Simulation summary

NiSn [P63/mmc] / r2SCAN, at 300 K with vibrations / vibrationally corrected r²SCAN volume at 300 K: 17.19 A^3/atom; vs measured: volume 18.18 Å³/atom (diffraction)
AgHg2BSe4 [I-42m] / r2SCAN+rVV10 / volume per atom: 23.8 A^3/atom